Formula, Symmetry, Case, expt., Method, Remark, Ionization energy [eV]
Li2O, Fm-3m, "(311) surface, 9.7 Å film", -, LDA, -, 4.51
ordered MoSe₁.₅Te₀.₅, -, "neutral vacancy on the Te sublattice (VTe) in a sheet, cell size N_atoms = 36", -, HSE06, doubtful, 5.81
(001)-oriented Hf1 O4 V1 surface, "Pmmm, no. 47", 10.0 Å thick film, -, HSE06, -, 8.98
Al1 B2 N3, "P6₃/mcm, no. 193", "2D sheet, number of layers: 2", -, HSE06, -, 6.10
(112̄0)-oriented K1 Pr1 S2 surface, "R3̄m, no. 166", 4.1 Å thick film, -, MS0, -, 4.35
(010)-oriented Ga1 P1 Rb1 surface, "C2/m, no. 12", 9.9 Å thick film, -, N12-SX, -, 2.31
copper(III) fluoride (CuF₃), -, "neutral vacancy on the Cu sublattice (VCu) in a sheet, cell size N_atoms = 32", -, HISS, -, 12.30
(110)-oriented Cd2 Mg1 Te3 surface, "Cmc2₁, no. 36", 13.5 Å thick film, -, HSE06, -, 6.03
(112̄0)-oriented Cl6 K1 Mg1 Sb1 surface, "P312, no. 149", 13.4 Å thick film, -, r²SCAN, -, 6.99
ordered Hf₀.₇₅Ti₀.₂₅S₂, "R3̄m, no. 166", "2D sheet, number of layers: 2", -, TASK, -, 6.68
LuOBr, -, sheet, -, WC, -, 7.08
MgCdZn3Te5, R3m, "(11-20) surface, 8.8 Å film", -, vdW-DF2, -, 5.60
(101)-oriented Be2 N2 Sr1 surface, "I4/mcm, no. 140", 8.9 Å thick film, -, SG4, -, 3.65
(001)-oriented scheelite rubidium perrhenate surface, -, 13.0 Å thick film, -, N12-SX, -, 8.71
ZnSnO3, Pnc2, "(010) surface, 3.9 Å film", -, HISS, -, 7.71
In3Al2Sb5, Imm2, "(100) surface, 9.0 Å film", -, HSE06, -, 5.08
RbAg2Cl3, -, "(010) film, about 8 Å thick (on the ordered crystal's own axes)", -, SCAN+rVV10, -, 5.80
Hf1 S3 Se3 Sn2, -, "Pb replacing Sn (PbSn) (next to 4 S and 2 Se) in a sheet, Pb doping level: 10%", -, HSE06, -, 6.61
orthorhombic silicon diphosphide, "Pnma, no. 62", "2D sheet, number of layers: 2", -, HISS, -, 6.34
(010)-oriented Ca1 Mg2 S3 surface, "Immm, no. 71", 5.4 Å thick film, -, LDA, -, 5.56
(112̄0)-oriented Al1 As4 B1 Ga2 surface, "R3m, no. 160", 3.9 Å thick film, -, BEEF-vdW, -, 5.63
Br2 S2 Zr1, -, "Cl replacing Br (ClBr) in a sheet, Cl doping level: 3.57%", -, r²SCAN, doubtful: the result may have an error that comes from the set-up or the analysis, 6.44
yttrium fluoride (YF₃), "P3̄c1, no. 165", "(0001) surface, 3.5 Å thick film", -, PBEsol, -, 8.52
(001)-oriented Cd1 Fr1 I3 surface, "C2/m, no. 12", 18.2 Å thick film, -, mBEEF, -, 6.48
(001)-oriented Cd1 Ge2 O6 Sn1 surface, "C2/c, no. 15", 5.3 Å thick film, -, HSE06, -, 6.83
antimony selenide (Sb₂Se₃), "P2₁/m, no. 11", "(010) surface, 8.0 Å thick film", "Sb2Se3 (orthorhombic, Pbnm setting, Pnma): ionisation energy = 5.13 eV ((100) face, XPS valence band edge and secondary electron cut-off)", optB88-vdW, -, 5.26
(100)-oriented Hf2 Pt1 Si2 surface, "P4/mbm, no. 127", 6.3 Å thick film, -, r²SCAN, -, 3.94
(101)-oriented Ba1 Bi1 H1 Mg1 surface, "P4/nmm, no. 129", 8.4 Å thick film, -, LDA, -, 4.48
CaZrO3, R-3, "(10-11) surface, 9.2 Å film", -, HSE12s, -, 6.35
(112̄0)-oriented Au1 P1 Sr1 surface, "P6̄m2, no. 187", 4.3 Å thick film, -, r2SCAN+SOC, -, 3.39
(101)-oriented Br2 Cl4 Os1 Rb2 surface, "I4/mmm, no. 139", 11.6 Å thick film, -, r²SCAN, -, 5.17
I1 Nb1 O2, "Pnma, no. 62", "2D sheet, 1 monolayer", -, r2SCAN+rVV10, -, 5.92